CsSbO2 (C2/c), temperature: 300, bands: hse06, doping: 19 | r2SCAN's bands fitted to HSE06's (with spin-orbit coupling) | HSE06+SOC band gap of the bands used (negative for band overlap): 3.34 eV
Ba2YIrO6 (Fm-3m) | r²SCAN | lowest plasma energy ħω_p over all polarisations: 1.86 eV | solar absorptivity of a planar surface: 79 % | −ε_1/ε_2 at 633 nm: 0.00 | reflectance at 633 nm: 16 % | luminous transmittance in daylight (10 nm film): 81 % | polarization contrast in reflectance at 633 nm: 0 points
ZrNI (zirconium nitride iodide) (Ama2) | derived from perturbation theory for the dielectric response (r2SCAN) | maximum principal refractive index n_max: 2.61 | maximum principal value of the zirconium Born effective charge tensor: 6.59 e
LiBaAs (P63/mmc) | r2SCAN+rVV10 | density: 4.50 g/cc | decomposition energy (negative if stable): -50 meV atom⁻¹ | E_coh: 3.49 eV atom⁻¹
Si2B3O4N3 (C2), no spin | r²SCAN | formation energy from the elements: -2.16 eV atom⁻¹
Cs2SiP2 (Ibam) | r2SCAN+rVV10 (remark: without LO-TO splitting) | highest Γ-point phonon frequency: 476 cm-1
Bi2GeI2 (R-3m) | optB86b-vdW | magnetic moment: 0.00 μB per atom
Cd2IBr3 (Pm) | HSE06 with spin-orbit coupling | single-axis share of the spin texture at the conduction band minimum in HSE06: 53 % | CBM spin splitting (HSE06): 1 meV | E_g (HSE06+SOC): 3.22 eV | HSE06 VB-edge uniaxial spin fraction: 91 % | VBM spin splitting (HSE06): 28 meV | α_R (CBM, HSE06): 0.11 eV Å
Li3In3W2O12 (R3) | r²SCAN | formation energy from the elements: -2.15 eV atom⁻¹
CaSb2 (P21/m) | r2SCAN+rVV10, from the optical spectrum | plasma frequency of the conduction electrons: 2.50 eV
alpha-tellurium dioxide (P4_12_12) | r2SCAN+rVV10 (remark: without LO-TO splitting) | highest Γ-point phonon frequency: 775 cm-1; vs observed: highest zone-centre phonon = 786 cm⁻¹ (at 85 K, by Raman scattering, on a single crystal)
Al2Ba3N4 (Pnna) | G0W0 with spin-orbit coupling | calculated band-gap energy: 2.80 eV